Simulation summary

[r2SCAN] ErNi4Ge (Cmmm): ρ = 9.73 g/cm³, energy relative to the most stable decomposition products = -29 meV atom⁻¹, density of states at the Fermi energy = 0.63 per eV per atom
[r2SCAN] orthorhombic Ti63Fe (Fmm2, No. 42) (remark: the magnetic order is undecided): site magnetic moment (max.) = 3.02 μB, net magnetization = 0.00 T, magnitude of the spin polarization at the Fermi level = 0.00 %, ferromagnetic stabilization energy relative to the lowest competing magnetic order = -1 meV per magnetic atom
[r2SCAN] orthorhombic Mn5Pd (Cmmm, No. 65): ΔEf = -0.2 eV/atom
[r2SCAN+rVV10] tetragonal Tl2HgSnSe4 (I-42m, No. 121): ρ = 7.73 g/cm³, energy relative to the most stable decomposition products = -13 meV atom⁻¹, cohesive energy (E_coh) = 2.88 eV/atom [measured: density 7.7871 g/cm³ (tetragonal, X-ray density)]
[r2SCAN] rhombohedral Ti3N2 (R-3c, No. 167), neutral missing nitrogen atom (v_N), N-rich: ΔEf = 3.9 eV
[r2SCAN+rVV10] trigonal Ba2Ni3 (P-3m1, No. 164): ΔEf = 0.0 eV/atom
[HSE06, as a correction to r2SCAN+rVV10] monoclinic Li2BeSiO4(010) (Pc, No. 7), atoms: as cut, against: water: HSE06-calculated ionization energy (IE) = 7.47 eV, E_vac − EC (HSE06) = -0.61 eV
[r2SCAN+rVV10] B2 ScRh (Pm-3m, No. 221): V/N = 16 A^3/atom [measured: volume 16.45 Å³/atom (diffraction)]